Computed values

SrFe2NAs(100) surface (Cmcm), 3.9 Å thin film by HSE -> calculated E_gap 0.00 eV
FeCo4Ni8(100) surface (C2/m), 3.9 Å thin film by GGA-PBEsol -> calculated E_gap 0.00 eV
Ti2Rh4Ni2B(101) surface (I4/mmm), 17.7 Å thin film by GGA-PBEsol -> calculated E_gap 0.00 eV
Hf5Bi4 (I4/m) by r²SCAN+D3(BJ) -> calculated E_gap 0.00 eV
CoTe2 (cobalt ditelluride) (C2/m) by r²SCAN -> calculated E_gap 0.00 eV [lab value: CoTe2 (Pnnm): band gap = 0 eV (a metal, no gap)]
Zr4MnRh3 (P4/mmm) by HSE -> calculated E_gap 0.00 eV
TaRhCoZn(110) surface (F-43m), 6.4 Å thin film by HSE -> calculated E_gap 0.00 eV
Ge2SnF8 (C2/m), nanosheet, 3-layer stack by rVV10 -> calculated E_gap 3.10 eV
Y2Fe2In (P2/m) by r²SCAN+rVV10 -> calculated E_gap 0.00 eV
SrYAuSe3 (P21/m) by HSE12 -> calculated E_gap 1.46 eV
RbKSe5(010) surface (Cm), 12.6 Å thin film by HISS -> calculated E_gap 1.90 eV
InSn3Se4(110) surface (P4/mmm), 11.8 Å thin film by GGA-PBEsol -> calculated E_gap 0.00 eV
TiNbWAl (P4mm), (110) surface, 11.5 Å film by HSE -> calculated E_gap 0.00 eV
CdSnBiSb (I212121) by GGA-PBEsol -> calculated E_gap 0.00 eV
NiPtTe10 (C2/m) by r²SCAN -> calculated E_gap 0.00 eV
IrIn(100) surface (C2/m), 12.0 Å thin film by r²SCAN+SOC -> calculated E_gap 0.00 eV
Ag2GeS3 (Cmc21) by LMBJ -> calculated E_gap 1.48 eV [lab value: band gap = 1.98 eV (optical absorption edge)]
EuHBr (europium hydride bromide) (P4/nmm), (100) facet, 4.1 Å thin film by HSE -> calculated E_gap 2.27 eV
ScRhAs(10-10) surface (P-62m), 17.0 Å thin film by r²SCAN+SOC -> calculated E_gap 0.00 eV
LuScB2O6 (R-3) by HSE -> calculated E_gap 6.61 eV
ZrNbSb (Fmmm) by r²SCAN+SOC -> calculated E_gap 0.00 eV
ScGe2 (Cmcm), (001) surface, 3.8 Å film by HSE -> calculated E_gap 0.00 eV [lab value: bulk ScGe2 (Cmcm): band gap = 0 eV (a metal, no gap)]
Ni6In2N (Fm-3m) by r²SCAN+rVV10 -> calculated E_gap 0.00 eV
La4YSn3 (I4/mcm), (100) surface, 12.4 Å film by r²SCAN+SOC -> calculated E_gap 0.00 eV